When a neutral missing yttrium atom (site 1 of 2) in bixbyite yttrium oxide (40-atom host supercell) is calculated with DFT-PBEsol, the average displacement of first-nearest-neighbor atoms away from the defect site is 0.241 angstrom and the greatest distance moved by any host atom is 0.292 angstrom.
We ran PBE+D3(BJ) on hexagonal ordered In<sub>0.5</sub>Ga<sub>0.5</sub>Se in P6<sub>3</sub>mc (remark: without LO-TO splitting) and found that its highest-frequency Γ mode without LO–TO splitting is 266 cm⁻¹.
When a thin (10-10)-oriented layer of intermetallic SnCu (thickness of about 11 Å, with substitution of the outermost Sn by Pt) is calculated with DFT (LDA), the DOS within ~0.2 eV of E<sub>F</sub> is 0.357 states/eV per atom.
We ran revPBE on a (110) slab of cubic intermetallic Al<sub>2</sub>Ru in Fm-3m (thickness t = 10.2 Å) and found that its DOS within ~0.2 eV of E<sub>F</sub> is 0.452 states/eV per atom.
When orthorhombic ordered W<sub>0.5</sub>Mo<sub>0.5</sub> in Cmmm is calculated with DFT-PBE, the DOS within ~0.2 eV of E<sub>F</sub> is 0.543 states/eV per atom and the Fermi velocity averaged over the Fermi surface is 7.577 10⁵ m/s.
We ran DFT-PBE on cubic ordered Ta<sub>0.5</sub>Nb<sub>0.5</sub>Co<sub>2</sub> in F-43m and found that its DOS within ~0.4 eV of E<sub>F</sub> is 1.456 states/eV per atom.
When hexagonal perovskite cesium magnesium chloride is calculated with hybrid DFT (HSE06), the calculated bandgap energy is 6.46 eV. Experimentally, CsMgCl3 (P63/mmc) has a band gap of 8.5 eV.
We ran DFT-PBEsol on SrMgSnZrO6 in I-4 (remark: doubtful: the cell and its end members may not have kept one structure) and found that its mixing energy relative to Sr<sub>2</sub>SnZrO<sub>6</sub> and Mg<sub>2</sub>SnZrO<sub>6</sub> in the I4/m structure is -18.58 meV atom⁻¹.
We ran DFT-PBE on orthorhombic ordered W<sub>0.5</sub>Mo<sub>0.5</sub>GeSi in Cmmm and found that its DOS within ~0.2 eV of E<sub>F</sub> is 0.163 states/eV per atom.
We ran DFT (LDA) on ZrTiN2 in R-3m and found that its lattice parameter along the a axis is 3.088 angstrom and its length of lattice vector c is 15.08 angstrom.
We ran DFT (r2SCAN) on rutile zinc fluoride and found that its calculated bandgap energy is 4.20 eV. In experiments on it, the band gap is 7.0 eV.
When PdZn in R-3m is calculated with DFT-PBE, the DOS within ~0.4 eV of E<sub>F</sub> is 0.387 states/eV per atom.